Computed values

chromium silicon telluride (CrSiTe3) (#148) was studied in r2SCAN+rVV10, where its formation energy from the elements equals -0.3 eV atom⁻¹.
Experimentally, GdOCl (P4/nmm) has a formation enthalpy of -981.5 kJ/mol (solution calorimetry in 1.000 N HCl). PbFCl-type gadolinium oxychloride was studied in r²SCAN, where its formation energy from the elements equals -3.4 eV atom⁻¹.
Tb5Se6 (#12) was studied in r2SCAN+rVV10, where its formation energy from the elements equals -2.2 eV atom⁻¹.
Within r²SCAN, Cu2CdSnSeS3 (#8) is found to have a formation energy from the elements of -0.5 eV atom⁻¹.
BaPr2ZnS5 (#140) was studied in r²SCAN, where its formation energy from the elements equals -2.1 eV atom⁻¹.
Measurements on PtGa (P213) find a formation enthalpy of -115 kJ/mol, or -0.594 eV per atom (give or take 0.024, by direct synthesis calorimetry). Within GGA-PBEsol, PtGa (P63/mmc) is found to have a formation energy from the elements of -0.6 eV atom⁻¹.
Within r²SCAN, Ba2YFeO5 (#14) is found to have a formation energy from the elements of -2.9 eV atom⁻¹.
MgNiAl4 (#51) was studied in r²SCAN, where its formation energy from the elements equals -0.3 eV atom⁻¹.
Within GGA-PBEsol, Ti6Ni16Si7 (#225) is found to have a formation energy from the elements of -0.8 eV atom⁻¹.
TiCr3Ge2C2 (#156) was studied in GGA-PBEsol, where its formation energy from the elements equals -0.3 eV atom⁻¹.
Cu12VAs3S16 (#161) was studied in r²SCAN, where its formation energy from the elements equals -0.4 eV atom⁻¹.
In4Se3S2 (#12) was studied in r2SCANh, where its formation energy from the elements equals -0.6 eV atom⁻¹.
Within r²SCAN, niobium arsenide (NbAs) (#225) (treated as non-magnetic) is found to have a formation energy from the elements of -0.3 eV atom⁻¹.
Within r2SCAN+rVV10, Nb3Se3S (#176) is found to have a formation energy from the elements of -1.1 eV atom⁻¹.
Within r2SCAN+U, Ti9O17 (#2) is found to have a formation energy from the elements of -3.3 eV atom⁻¹.
CsCuO (#63) was studied in r²SCAN, where its formation energy from the elements equals -1.1 eV atom⁻¹.
Mg5Ag3 (#229) was studied in r²SCAN, where its formation energy from the elements equals -0.1 eV atom⁻¹.
Co3Sn7 (#229) was studied in r²SCAN, where its formation energy from the elements equals 0.1 eV atom⁻¹.
Within HSE, langasite-type BNGS is found to have a formation energy from the elements of -2.7 eV atom⁻¹.
Within r²SCAN, BaLu2ZnO5 (Pnma) is found to have a formation energy from the elements of -3.1 eV atom⁻¹.
PbIn2O5 (Cmcm) was studied in r²SCAN, where its formation energy from the elements equals -1.5 eV atom⁻¹.
TaMo (#65) was studied in r2SCAN+rVV10, where its formation energy from the elements equals -0.1 eV atom⁻¹.
Within r2SCAN+rVV10, Mg2PN3 (#36) is found to have a formation energy from the elements of -1.2 eV atom⁻¹.
Within r²SCAN, Mg3Au2Zn (P-3m1) is found to have a formation energy from the elements of -0.5 eV atom⁻¹.